Crystal, Symmetry, Case, measured, Method, Theoretical band gap [eV]
ordered Sn0.75Si0.25O2, Pmmm, +1% (010) biaxial strain, -, HSEsol, 2.27
Ti3GeO8, Cm, -1.5% biaxial strain in the (100) plane, -, revPBE, 2.54
Sr2CuO3 (distrontium copper trioxide), Immm, -, "optical gap 1.5 eV (roughly, the absorption edge, at an unstated temperature)", PW91, 0.00
cubic sodium tetraselenoantimonate, I-43m, -1.2% (001) biaxial strain, -, PBEsol, 0.59